Simulation summary

With r2SCAN, we obtain for Mn4Pd3Zn (space group Pmmm, orthorhombic) a total magnetic moment per atom of 0.00 μ_B/atom.
With r2SCAN, we obtain for NbV3Cr4Al4 (space group P4mm, tetragonal) an E_form of -0.15 eV/atom.
With r2SCAN, we obtain for BaCaPtAs2 (space group Pmmn, orthorhombic) a total magnetic moment per atom of 0.00 μ_B/atom.
Calculations on Ag2IrGa (space group P2/m, monoclinic) (nonmagnetic calculation) with r2SCAN yield a cell volume per atom of 15.5 A^3/atom.
With r2SCAN, we obtain for potassium ferrite (space group Pbca, orthorhombic) a total magnetic moment per atom of 0.00 μ_B/atom.
Calculations on N3S4Cl (space group Cmcm, orthorhombic) with r2SCAN+rVV10 yield a total magnetic moment per atom of 0.00 μ_B/atom.
Calculations on SrCa3Mn4O12 (space group Pmc21) with r2SCAN+U yield a mass density of 4.91 g/cm^3.
With r2SCAN, we obtain for Ba3Tc2O7 (space group I4/mmm) a total magnetic moment per atom of 0.00 μ_B/atom.
With diffusion Monte Carlo on cohesion (with LDA's fixed nodes), we obtain for RbSbO3 (space group R-3, rhombohedral) a diffusion Monte Carlo cohesive energy of 4.20 eV/atom.
With r2SCAN+rVV10, we obtain for InSn3Sb (40-1) (space group C2/m, monoclinic) an E_surf of 0.68 J/m².
Calculations on Cr2CoGa (space group Immm, orthorhombic) with r2SCAN, harmonic yield a min ω_opt(Γ) (r2SCAN, < 0 if imaginary) of 155 cm-1, a maximum Γ-point phonon frequency ω_max (r²SCAN, no non-analytic term correction) of 302 cm-1, a lowest cell-doubling phonon frequency (r2SCAN, negative if imaginary) of 117 cm-1, a frequency of the most unstable phonon mode from r2SCAN (negative, or 0 if all modes are stable) of 0 cm-1, a highest r2SCAN phonon frequency of 302 cm-1 and an average phonon frequency (r2SCAN) of 209 cm-1.
Calculations on hexagonal yttrium oxide (space group P-3m1, trigonal) with the learned potential PET-MAD, at its own relaxed structure and not DFT's yield a MLIP-relaxed volume of 13.59 A^3/atom, a MLFF-predicted E_form after MLFF relaxation of -3.839 eV/atom and a ML-potential decomposition energy (negative if stable, all structures relaxed with the same potential) of 56 meV/atom. Experimentally, Y2O3 (C) has a formation enthalpy of -1905.3 kJ/mol (298 K). Experimentally, Y2O3 (Ia-3) has a volume of 14.91 Å³/atom (diffraction).
With r2SCAN, we obtain for CeCoB4 (space group I4/mmm, tetragonal) a mass density of 6.56 g/cm^3, a signed distance to the hull of all other phases (positive above) of -17 meV/atom, a cohesive energy of the solid of 6.17 eV/atom and a N(E_F) of 0.48 per eV per atom.
Calculations on Li2Si2O5·10H2O (space group Aea2) with r2SCAN+rVV10 yield a total magnetic moment per atom of 0.00 μ_B/atom.
Calculations on Fe7Ge (011) (space group C2/m, monoclinic) with r2SCAN+rVV10 yield an E_surf of 2.56 J/m².
With r2SCAN, we obtain for VCu (space group P4/nmm, tetragonal) a mass density of 7.55 g/cm^3, a signed distance to the hull of all other phases (positive above) of 12 meV/atom, a cohesive energy of the solid of 4.27 eV/atom and a N(E_F) of 0.60 per eV per atom.
Calculations on CaFe3Sn4 (space group Fmmm, orthorhombic) (double counting: fixed, bands: r2scan, kelvin: 600) with r2SCAN+DMFT at 600 K with a fixed double counting yield a percentage of magnetic-ion-derived states at the poorer edge of the DMFT gap E_g, reported as 0 if E_g is zero or set by a wide band of 0.00 %.
With r2SCAN+rVV10, harmonic, we obtain for Ge3TaSb23Se43 (space group R3, rhombohedral) a min ω_opt(Γ) (r2SCAN, < 0 if imaginary) of 13 cm-1, a maximum Γ-point phonon frequency ω_max (r²SCAN, no non-analytic term correction) of 354 cm-1, a frequency of the most unstable phonon mode from r2SCAN (negative, or 0 if all modes are stable) of 0 cm-1, a highest r2SCAN phonon frequency of 355 cm-1, an average phonon frequency (r2SCAN) of 116 cm-1 and a band-edge frequency ratio f_upper/f_lower of the first phononic bandgap calculated with r2SCAN (1 if no gap exists) of 1.07.
With r2SCAN+U, we obtain for CrNbO4 (space group I41md) a total magnetic moment per atom of 0.00 μ_B/atom.
With HSE06 with spin-orbit coupling, we obtain for CuInSnGeAs4 (space group I-4, tetragonal) a calculated electronic band gap of 0.25 eV.
With r2SCAN, we obtain for MgOs2O6 (space group C2/m) a mass density of 8.71 g/cm^3, a signed distance to the hull of all other phases (positive above) of 55 meV/atom and a cohesive energy of the solid of 5.41 eV/atom.
Calculations on BiNi3O6 (space group R3, rhombohedral) with r2SCAN+U+rVV10 yield a highest magnetic moment on any atom of 1.71 Bohr magnetons, a magnetization of 0.11 T, an abs(P(E_F)) of 100 % and an E(lowest non-FM order) − E(FM) of -7 meV per magnetic atom.
Calculations on Hg2ZnO2 (space group C2) with r2SCAN yield a total magnetic moment per atom of 0.00 μ_B/atom.
With r2SCAN, we obtain for RbKPt (space group P6_3/mmc, hexagonal) a mass density of 5.61 g/cm^3, a signed distance to the hull of all other phases (positive above) of 149 meV/atom and a cohesive energy of the solid of 2.44 eV/atom.